Simulation summary

As measured, SnSe2 (P-3m1) has a volume of 25.73 Å³/atom (diffraction). We ran optB88-vdW on 1T-tin diselenide and found that its mean atomic volume is 27.5 Å3/atom.
As measured, SiBr4 (P21/c) at ambient pressure has a volume of 33.91 Å³/atom (147 K, diffraction). We ran CHGNet 0.3.0+D3(BJ) (machine-learned potential) on beta-silicon tetrabromide (at 1.5 GPa) and found that its mean atomic volume is 27.7 Å3/atom.
We ran PBE on monoclinic SnGe₂STe₂ (No. 8) and found that its mean atomic volume is 27.7 Å3/atom.
In the lab, unstrained YbMn2Sb2 (P-3m1) shows a volume of 26.35 Å³/atom (diffraction). We ran r2SCAN+rVV10 on trigonal YbMn₂Sb₂ (No. 164) (-2% biaxial strain in the (0001) plane) and found that its mean atomic volume is 24.9 Å3/atom.